Formula & Space group & Method & Result & observed \\
\hline
Fe2O2(OH)Cl & Pmn21 & r²SCAN+U+rVV10 & formation energy -1.41 eV per atom & - \\
potassium monoferrite (KFeO2) & P3121 & HSE06 hybrid DFT & volume 15.9 Å³ per atom & KFeO2 (Pbca): volume 15.55 Å³/atom (diffraction) \\
Li2CdSiO4 & I-42m & r2SCAN meta-GGA & volume 10.7 Å³ per atom & Li2CdSiO4 (Pnma): volume 11.11 Å³/atom (diffraction) \\
iron diantimonide (FeSb2) & Pnnm & r²SCAN+rVV10 & bulk modulus 87 GPa & bulk modulus 84 GPa (orthorhombic marcasite-type, high-pressure compression experiment) \\